rev-vdW-DF2 predicts that Mo2Se7TeW2 in Pm has a calculated band gap of 0.85 eV.
MACE-MPA-0 (machine-learned potential) predicts that CuOTeV in P4/nmm has a volume of 17.0 Å³/atom.
SevenNet-l3i5+D3(BJ) (machine-learned potential) predicts that SiZr2GeO8 in Pmm2 (at 2 GPa) has a volume of 10.4 Å³/atom.
DFT (PBE) predicts that a sheet of VSeTe (+1% biaxial strain in its plane) has an electron affinity of 5.04 eV.
DFT (PBEsol) gives Sr2N (distrontium nitride) in R-3m a volume of 28.6 Å³/atom.
DFT (PBE) predicts that a 2D sheet of Mo3S4Se2 has a formation energy of -0.83 eV/atom.
DFT (PBE) predicts that HgLu in Pm-3m (lattice fixed to that of LuAu) has an elastic constant C44 of 57.68 GPa, a Poisson's ratio (Hill average) of 0.347, a longitudinal speed of sound in a polycrystal of 3.396 km/s, a transverse speed of sound in a polycrystal of 1.643 km/s and an elastic Debye temperature of 196.4 K.
r2SCAN meta-GGA gives Ni2PdPtSi4 in Pm (ε_[010] = +4.5%, uniaxial) a density of states within about 0.2 eV of the Fermi level of 0.234 states/eV per atom, an energy relative to the unstrained cell of 9.948 meV/atom and a uniaxial stress, positive in tension of 5.638 GPa.
DFT (PBE) predicts that AuI4Sc in C2/m (remark: doubtful: it includes the strain energy of another functional's geometry) has a formation energy of -0.91 eV/atom.
BLYP predicts that ordered In0.5Al1.5O3 in Cm (+0.8% equibiaxial strain in (001)) has a calculated smallest direct gap of 3.365 eV.
PW91 gives Ti2VCN2 in C2/m (-1.5% biaxial strain in the (100) plane) a density of states within about 0.4 eV of the Fermi level of 0.428 states/eV per atom.
r2SCAN meta-GGA predicts that BiLi2NbO6 in R-3 has a mean electron effective mass of 0.65 m_e.
DFT (PBEsol) gives O8Pb2SiSn in Cmm2 a volume of 11.9 Å³/atom.
vdW-DF2 predicts that AlB3N4 in Pmm2 has a calculated band gap of 2.98 eV.
DFT (PBE) gives LiAg2Ge in Fm-3m a density of states within about 0.2 eV of the Fermi level of 0.254 states/eV per atom, a mean Fermi velocity of 9.869 10⁵ m/s, a Drude plasma energy (mean over directions) of 6.247 eV and a resistivity times mean free path, ρλ (mean over directions) of 12.51 10⁻¹⁶ Ω m².
DFT (PBE) predicts that rhombohedral dichromium triselenide (biaxially strained by +2.4% in the (0001) plane, cell otherwise fixed) (remark: doubtful) has a density of states within about 0.2 eV of the Fermi level of 0.148 states/eV per atom and a spin polarisation near the Fermi level of 97.23 %.
DFT (PBE) gives Li3CuB4C4 in P2/m a shortest distance from B to its first shell of neighbours of 1.587 Å and a longest distance from B to its first shell of neighbours of 1.601 Å.
DFT (PBE) predicts that LuO3Y in R32 (+2% equibiaxial strain in (11-20)) has a strain normal to the (11-20) plane of -1.701 %.
PET-OMat-S (machine-learned potential) predicts that a 2D sheet of ordered In0.5Ga0.5Se (remark: without LO-TO splitting) has a highest zone-center phonon frequency of 253 cm-1.
r2SCAN meta-GGA gives half-Heusler TaFeSb in F-43m a formation energy of -0.20 eV/atom.
DFT-LDA gives BiMnTe3 in C2/m (strained +4.5% in shear between [001] and [010]) a net magnetic moment of 0.00 μB/atom.
HSE06@PBE predicts that AlAs3Ga2 in P63mc has a calculated smallest direct gap of 1.196 eV.
SevenNet-l3i5 (machine-learned potential) predicts that GeO2Zn in P3m1 (remark: doubtful: it relaxed to a cell whose proportions differ from the given one's by over 8%) has a lowest optical phonon at the zone centre (negative if imaginary) of 56.58 cm⁻¹.
PET-OMat-S (machine-learned potential) predicts that 6H-ZnS in P63mc (-1.5% biaxial strain in the (0001) plane) has an energy relative to the unstrained cell of 4.313 meV/atom and a mean in-plane stress, positive in tension of -2.290 GPa.
DFT (PBE) gives BiCaFeO6Sr in F-43m (lattice fixed to that of BaCaFeBiO6) a largest spin moment on one atom of 2.487 μB.
When unstrained MoS2 (2H, P63/mmc) is measured, the hole mass is 0.8 m_e (in the basal plane, 20 K, ARPES). r2SCAN+rVV10 gives 3R-MoS2 in R3m (+0.8% uniaxial strain along [11-20]) a hole mass (harmonic mean over directions) of 0.716 m_e, an energy relative to the unstrained cell of 0.718 meV/atom and a uniaxial stress, positive in tension of 1.653 GPa.
HSE06@PBE gives CdIn4MgO8 in F-43m a calculated smallest direct gap of 2.778 eV.
DFT (PBEsol) predicts that GeHf5N8 in I-4 (remark: doubtful: it includes the strain energy of another functional's geometry) has a formation energy of -1.49 eV/atom.
mBJ gives Li2NbO6P in R3 a mean electron effective mass of 2.60 m_e.
SevenNet-l3i5 (machine-learned potential) predicts that ordered Mg2Sn0.5Ge0.5 in P4/mmm has a lowest optical phonon at the zone centre (negative if imaginary) of 81.18 cm⁻¹.
DFT (PBE) predicts that AlN4ScY2 in I4/mmm has a bulk modulus of 173 GPa.
DFT (PBEsol) predicts that NbO8TaY2 in C2 has a lattice constant a of 6.959 Å, a lattice constant b of 10.90 Å, a lattice constant c of 5.047 Å, a density of 6.643 g/cm³, a mean distance to the nearest neighbour of 1.959 Å and a β of the conventional cell of 130.8 °.